## 2H-Ge, +3.6% biaxial strain in (0001), no Poisson relaxation
LAK results
remark: without LO-TO splitting
ω_max(Γ): 268 cm^-1
measured: unstrained Ge (4-layer polytype, P63/mmc): highest zone-centre phonon 299 cm⁻¹ (powder, Raman)

## Fe₂CoPt (Cmmm)
MACE-MPA-0 (machine-learned potential) results
remark: without LO-TO splitting
ω_max(Γ): 256 cm^-1

## SbAlNP (R3m), constrained to the GaAlNP lattice
DFT-LDA results
remark: without LO-TO splitting
ω_max(Γ): 654 cm^-1

## LaSbAl₂O₆ (I4̄2m)
SevenNet-l3i5 (machine-learned potential) results
remark: without LO-TO splitting
ω_max(Γ): 715 cm^-1

## cubic Laves phase ZrIr₂
r²SCAN results
remark: without LO-TO splitting
ω_max(Γ): 255 cm^-1

## TiW (Cmmm)
EAM (force field) results
remark: without LO-TO splitting
ω_max(Γ): 285 cm^-1

## Sn₃GeSi₂N₈ (Pm)
SevenNet-0 (machine-learned potential) results
remark: without LO-TO splitting
ω_max(Γ): 900 cm^-1

## TiMoN₂ (R3̄m)
PET-OMAD-S (machine-learned potential) results
remark: without LO-TO splitting
ω_max(Γ): 585 cm^-1

## Cd4Zn2S5Te (P3m1), at 1 GPa
PET-OMAD-S (machine-learned potential) results
remark: without LO-TO splitting
ω_max(Γ): 330 cm^-1

## CuAl (P-6m2), -2.25% uniaxial strain along [0001]
GGA-PBE results
remark: without LO-TO splitting
ω_max(Γ): 319 cm^-1

## InBPSb (R3m)
r²SCAN results
remark: without LO-TO splitting
ω_max(Γ): 681 cm^-1

## CsO (Immm)
DFT-LDA results
remark: without LO-TO splitting
ω_max(Γ): 845 cm^-1
measured: highest zone-centre phonon 742 cm⁻¹ (by Raman scattering)